Formula  Space group  Theory  Result  lab value
niobium iron antimonide  #216  revTPSS  calculated band-gap energy 0.58 eV  band gap 0.51 eV (at an unstated temperature, from high-temperature transport measurements)
alpha-zirconium  #194  DFT (PBE)  V/N 23.4 A^3/atom  volume 23.28 Å³/atom (diffraction)